Simulation summary

PBE gives ScTaO4 in P2/c (on the lattice of YTaO4) a mean distance to the nearest neighbour of 2.005 Å and a mean distance from the Sc site to its 8 nearest neighbours of 2.447 Å.
PBE predicts that CaSrF₄ in P4/mmm has a lowest optical phonon at the zone centre (negative if imaginary) of 130.8 cm⁻¹, a mean electronic relative permittivity of 2.238, a long-wavelength refractive index (mean over directions) of 1.496 and a birefringence (extraordinary less ordinary index) of 0.000.
PBE gives GeSi₂N₄ in Pm (-2% equibiaxial strain in (001)) a longest distance from Ge to its first shell of neighbours of 1.870 Å and a strain normal to the (001) plane of 1.486 %.
PET-OMAD-S (machine-learned potential) predicts that Pt₂Mo in Immm (-1.2% equibiaxial strain in (001)) has a volume of 14.6 Å³ per atom. In experiments on unstrained Pt2Mo (Immm), the volume is 14.77 Å³/atom (diffraction).
PBEsol predicts that hafnium titanate (HfTiO₄) in I4₁md (+2.25% equibiaxial strain in (001)) has a lattice constant a of 6.832 Å, a lattice constant c of 6.087 Å, a density of 6.788 g/cm³, a mean distance to the nearest neighbour of 1.974 Å, a shortest distance from Ti to its first shell of neighbours of 1.952 Å and a longest distance from Ti to its first shell of neighbours of 2.087 Å. As measured, unstrained HfTiO4 (Pbcn) has a density of 7.21 g/cm³.
SCAN gives Pd2Si in P63/mmc (at 1.5 GPa) a computed band gap of 0.00 eV. In the lab, Pd2Si (P-62m) at ambient pressure shows a band gap of 0 eV (a metal, no gap).
r2SCAN+D3(BJ) predicts that Zr₃Se₂S₄ in P-1 (+0.5% equibiaxial strain in (001)) has a volume of 23.9 Å³ per atom.
PBE predicts that InMgTe₂I in P2/m has a volume of 34.2 Å³ per atom.
LAK predicts that CoIr in P63/mmc (remark: not the ground state) has a magnetic moment of 1.35 μB per atom.
HSE06@PBE predicts that As₂Sb₂SeTe₅ in Cm has a computed band gap of 0.30 eV.
PBE+D3 predicts that PbLi₂GeS₄ in I-4 (-3% equibiaxial strain in (001)) has a hole mass (harmonic mean over directions) of 1.036 m_e, an energy relative to the unstrained cell of 4.296 meV/atom and a mean in-plane stress, positive in tension of -1.002 GPa.
TPSS predicts that MoWN₂ in P3m1 has a density of states within about 0.2 eV of the Fermi level of 0.675 states/eV per atom.
PBE predicts that osmium diselenide (OsSe₂) in Pnnm has a lowest optical phonon at the zone centre (negative if imaginary) of 106.6 cm⁻¹.
PBE gives NaBiO2 in C2/c a lowest optical phonon at the zone centre (negative if imaginary) of 70.72 cm⁻¹.
PBE gives SnInNa₂ in P6₃/mmc a lowest optical phonon at the zone centre (negative if imaginary) of -45.16 cm⁻¹.
PBEsol+D3(BJ) gives Ga₂InP₃ in Imm2 a formation energy of -0.27 eV per atom.
PBEsol gives beta-tridymite silica in P6₃/mmc (-2% axial strain in the [1-100] direction) a lattice constant a of 5.189 Å, a lattice constant c of 8.607 Å, a density of 1.960 g/cm³, a mean distance to the nearest neighbour of 1.603 Å, a shortest distance from Si to its first shell of neighbours of 1.600 Å and a longest distance from Si to its first shell of neighbours of 1.608 Å. As measured, unstrained SiO2 (high tridymite, P63/mmc) has a = 5.03, c = 8.22 Å (high-temperature form). As measured, unstrained SiO2 (β-tridymite, P63/mmc) has a density of 2.24 g/cm³.
PBEsol predicts that vanadium monoselenide (VSe) in P6₃/mmc (remark: not the ground state) has a magnetic moment of 1.01 μB per atom.
PBEsol predicts that LiOsO3 in R-3c (-1.5% biaxial strain in the (10-10) plane) has a volume of 9.6 Å³ per atom.
HSE06@PBE predicts that AlGa₅P₄As₂ in Cm ((100) plane strained biaxially by -4.5%, remaining dimensions unchanged) has a computed smallest direct gap of 2.268 eV.
MACE-MPA-0 (machine-learned potential) predicts that Al₂NP in P3m1 has a lowest optical phonon at the zone centre (negative if imaginary) of 161.8 cm⁻¹.
PBEsol gives Cs2PbSnCl6 in P4/mmm (remark: without LO-TO splitting) a highest zone-center phonon of 242 cm⁻¹.
revPBE predicts that TaNbCN in P3m1 (-1.2% biaxial strain in the (10-10) plane) has a density of states within about 0.2 eV of the Fermi level of 0.650 states/eV per atom, a mean Fermi velocity of 3.659 10⁵ m/s, an energy relative to the unstrained cell of 2.962 meV/atom and a mean in-plane stress, positive in tension of -2.542 GPa.
PBEsol predicts that a 2D slab of Bi₃SbSe₆ (+2% in-plane uniaxial strain perpendicular to the shortest lattice vector) has a computed smallest direct gap of 0.972 eV.